compound & symmetry & case & method & result & measured \\
\hline
AgGa3Al12 & P4/mmm, tetragonal & - & r2SCAN & ρλ along the worst axis 10.8 ×10⁻¹⁶ Ω m² & - \\
Fe4Nb2O9 & Cc, monoclinic & - & HSE06 & size of the largest magnetic moment inside any iron atomic sphere 3.43 μB & Fe4Nb2O9 (antiferromagnetic, magnetic space group C2/c', P-3c1): ordered moment = 3.52 μB (single crystal, for Fe, 5 K, single-crystal neutron diffraction) \\
ZrNiAl4 & Cmcm, orthorhombic & - & r2SCAN & unscreened plasma frequency 3.24 eV; Fermi velocity vF (rms) 4.56 ×10⁵ m/s; ρλ 23.8 ×10⁻¹⁶ Ω m²; lowest free-carrier plasma energy 3.02 eV; maximum plasma energy ħω_p 3.37 eV; product of resistivity and electron mean free path along the most favourable axis 20.8 ×10⁻¹⁶ Ω m² & - \\
TiIr2Al3 & Pmc21, orthorhombic & Mössbauer signal from 193Ir nuclei & r2SCAN & average isomer shift relative to Ir metal 0.86 mm/s & - \\
MgTi2CoIr2Al2 & P-4m2, tetragonal & - & r2SCAN & d ln M/d ln V 1.22; bulk modulus (K) 176 GPa & - \\
LiTlTiF6 & P312, trigonal & - & r2SCAN & bulk modulus 31 GPa & - \\
Fr2CaBr2Cl2 & I4/mmm, tetragonal & - & r²SCAN+rVV10 & valence-band hole effective mass within the ab plane 2.6 m₀; effective mass of holes in the c direction 5.3 m₀ & - \\
Y8Si3AsTe3 & R-3m, rhombohedral & - & r²SCAN+rVV10 & mean atoms-in-molecules (AIM) basin volume for Y 19.4 Å3; mean atoms-in-molecules (AIM) basin volume for Si 36.3 Å3; mean atoms-in-molecules (AIM) basin volume for As 34.2 Å3; mean atoms-in-molecules (AIM) basin volume for Te 41.3 Å3 & - \\